Calculated properties

Within LDA, trigonal LaLu2NO2 in No. 164 is found to have an E_f of -2.96 eV atom⁻¹.
Experiment gives CoFeSiV (alloy, Fm-3m) a saturation moment per atom of 0.525 μB (film, 10 K, saturation magnetisation). Within PBEsol, quaternary Heusler CoFeSiV is found to have a net magnetization of 0.48 Bohr magnetons per atom.
Within HSE06, hexagonal AlAsC2Ta4 in No. 187 is found to have a cell volume per atom of 14.2 Å3/atom.
Within PET-OMat-S (machine-learned potential), hexagonal Al2Pt4ScY in No. 187 is found to have an incompressibility of 134 GPa.